| crystal | space group | system | theory | remark | result | observed |
|---|---|---|---|---|---|---|
| Ni2Zr2P3 | P-1, triclinic | Ni-site Au (AuNi) (site 1 of 2), substituted fraction x = 1/8 | EV93 | - | density of states within about 0.4 eV of the Fermi level 0.436 states/eV per atom | - |
| A15 IrNb3 | - | Ir-site Pb (PbIr), substituted fraction x = 1/8 | optB88-vdW | - | density of states within about 0.4 eV of the Fermi level 0.845 states/eV per atom | - |
| Si11C | P-4m2 | P substituting for Si (site 4 of 6), 1 in 44 | GFN1-xTB (tight binding) | - | density of states within about 0.4 eV of the Fermi level 0.172 states/eV per atom | - |
| Al5Co2 | P6_3/mmc, hexagonal | Al-site vanadium (next to 6 Al and 6 Co), substituted fraction x = 1/20 | PBEsol | - | density of states within about 0.4 eV of the Fermi level 0.357 states/eV per atom | - |
| eta-manganese(II) nitride | I4/mmm, tetragonal | - | HSE06 | not the ground state | density of states within about 0.4 eV of the Fermi level 0.166 states/eV per atom; spin polarisation near the Fermi level 68.92 %; largest spin moment on one atom 4.059 μB | ordered moment = 3.4 μB (for Mn, 11 K, neutron powder diffraction) |
| AlB2-type yttrium diboride | - | B-site Al (AlB), substituted fraction x = 1/16 | PBEsol | - | density of states within about 0.4 eV of the Fermi level 0.362 states/eV per atom | - |
| SnIn2YSe4 | P2/m, monoclinic | - | optB88-vdW | - | density of states within about 0.4 eV of the Fermi level 0.330 states/eV per atom | - |
| ZrZn3 | P63/mmc | neutral Zn-on-Zr antisite, 24-atom cell | optB88-vdW | - | density of states within about 0.4 eV of the Fermi level 0.471 states/eV per atom | - |
| Pd5Sn7 | I4mm | As substituting for Sn (site 2 of 3), 1 in 21 | PBEsol | - | density of states within about 0.4 eV of the Fermi level 0.396 states/eV per atom | - |
| In2Co3O8 | C2/m, monoclinic | neutral Co-site vacancy (VCo) (site 2 of 2), 26-atom simulation cell | PBEsol | - | density of states within about 0.4 eV of the Fermi level 0.480 states/eV per atom; spin polarisation near the Fermi level -55.42 %; net spin moment of the cell 4.998 μB; largest spin moment on one atom 0.943 μB | - |
| ZrNiSi | P4/nmm | Al substituting for Ni, 1 in 8 | PBEsol | - | density of states within about 0.4 eV of the Fermi level 0.558 states/eV per atom | - |
| Zr3Hf4N8 | C2/m, monoclinic | neutral B interstitial (B_i), 30-atom simulation cell | GAM | - | density of states within about 0.4 eV of the Fermi level 0.268 states/eV per atom | - |
| Ga2Pu | Fd-3m, cubic | - | TM | - | density of states within about 0.4 eV of the Fermi level 1.396 states/eV per atom; spin polarisation near the Fermi level 69.42 %; largest spin moment on one atom 5.247 μB | - |
| Ir4Cu3CaO12 | Im-3, cubic | - | PBEsol+U | - | density of states within about 0.4 eV of the Fermi level 0.730 states/eV per atom | - |
| AlAg2Te3 | Cc, monoclinic | Te-site Cl (ClTe) (site 3 of 3), substituted fraction x = 1/18 | WC | - | density of states within about 0.4 eV of the Fermi level 0.450 states/eV per atom | - |
| beta-zirconium monosilicide | Cmcm, orthorhombic | Zr-site Cd (CdZr), with 8.33% cadmium | HSEsol | - | density of states within about 0.4 eV of the Fermi level 0.301 states/eV per atom | - |
| Co3Si | P63/mmc | Re substituting for Si, 1 in 6 | HSE06 | - | density of states within about 0.4 eV of the Fermi level 0.537 states/eV per atom | - |
| CuBaSi | P2_13, cubic | - | SCAN+rVV10 | - | density of states within about 0.4 eV of the Fermi level 0.534 states/eV per atom | - |
| MoTi5Si4 | P4/m, tetragonal | - | mBEEF | - | density of states within about 0.4 eV of the Fermi level 0.534 states/eV per atom | - |
| Pd5Mn2Sb | Pbam, orthorhombic | neutral Sb-site vacancy (VSb), 32-atom simulation cell | HSE06 | - | density of states within about 0.4 eV of the Fermi level 0.221 states/eV per atom; net spin moment of the cell 0.000 μB; largest spin moment on one atom 4.494 μB | - |
| InHf4Te8 | R-3m, rhombohedral | neutral interstitial Te (Te_i), 52-atom simulation cell | PBEsol | - | density of states within about 0.4 eV of the Fermi level 0.356 states/eV per atom | - |
| Nb5Al | C2/m | Sn substituting for Al, 1 in 4 | mBEEF | - | density of states within about 0.4 eV of the Fermi level 0.880 states/eV per atom | - |
| Ni4RuSi10 | C2/m, monoclinic | Ni-site Pt (PtNi) (site 2 of 2), substituted fraction x = 1/12 | r2SCAN | - | density of states within about 0.4 eV of the Fermi level 0.233 states/eV per atom | - |
| TaPt2S3Se3 | P3m1 | - | HSE06+D3(BJ) | - | density of states within about 0.4 eV of the Fermi level 0.177 states/eV per atom | - |
| 6R-TaS2 | R3m | - | LDA | - | density of states within about 0.4 eV of the Fermi level 0.495 states/eV per atom | - |
| Au3In2Sb | Cmcm | - | rev-vdW-DF2 | - | density of states within about 0.4 eV of the Fermi level 0.374 states/eV per atom | - |
| Sn4SbP2 | R-3m, rhombohedral | Sn-site Bi (BiSn) (6-fold site), substituted fraction x = 1/16 | rev-vdW-DF2 | - | density of states within about 0.4 eV of the Fermi level 0.339 states/eV per atom | - |
| W2V2TaSi10 | I4/mmm, tetragonal | - | HISS | - | density of states within about 0.4 eV of the Fermi level 0.209 states/eV per atom | - |
| fluorite-type PtSn2 | Fm-3m | Re substituting for Sn, 1 in 16 | rMS-RPBEl | - | density of states within about 0.4 eV of the Fermi level 0.440 states/eV per atom; spin polarisation near the Fermi level 0.36 %; net spin moment of the cell 1.452 μB; largest spin moment on one atom 1.106 μB | - |
| Y5Ir2Pb | Fmmm | Sc substituting for Y (3-fold site), 1 in 20 | HSE06 | - | density of states within about 0.4 eV of the Fermi level 0.750 states/eV per atom | - |
| Au3Mg4Ge | P4/mmm, tetragonal | - | TM | doubtful | density of states within about 0.4 eV of the Fermi level 0.278 states/eV per atom | - |
| Al2AuZr2 | C2/m, monoclinic | - | PBEsol | - | density of states within about 0.4 eV of the Fermi level 0.626 states/eV per atom; shear modulus (Hill average) 58.72 GPa; Young's modulus (Hill average) 152.7 GPa; Poisson's ratio (Hill average) 0.300 | - |